crystal  space group  system  functional  volume [Å³/atom]  expt.
Au<sub>5</sub>Hf<sub>3</sub>  P4/mmm, #123  -  PBEsol  18  -
Hf6CdBi2  P-62m  -  HSE06  23  -
GaNbO<sub>4</sub>  P1, #1  -  r2SCAN  13  GaNbO4 (C2): volume 12.59 Å³/atom (diffraction)
ScNiZnAl  F-43m  -  PBEsol  14  -
ordered In<sub>0.3</sub>Ga<sub>0.1</sub>Al<sub>0.6</sub>As<sub>0.6</sub>Sb<sub>0.4</sub>  C2, #5  [100] axis strained uniaxially by +2%  HSE06  27  -
wurtzite AsGa  P6<sub>3</sub>mc, #186  ε<sub>biax</sub> = -1.5% in the (11-20) plane  bond-order (force field)  22  unstrained AsGa (F-43m): volume 22.59 Å³/atom (diffraction)
GdNbO<sub>4</sub>  I4<sub>1</sub>/a, #88  ε<sub>biax</sub> = +1.2% in the (001) plane  CHGNet 0.3.0 (machine-learned potential)  13  -
Cu<sub>4</sub>MoPt<sub>5</sub>  P4/mmm, #123  -  SevenNet-0 (machine-learned potential)  14  -
FeMnSnV  F-43m, #216  -  LDA  13  -
AlIn<sub>2</sub>N<sub>7</sub>Sc<sub>4</sub>  I4mm, #107  -  r2SCAN  11  -
NbPdSe  P2<sub>1</sub>3, #198  -  r2SCAN  19  -
Nb4V  I4/m  -  PET-OMat-S (machine-learned potential)  17  -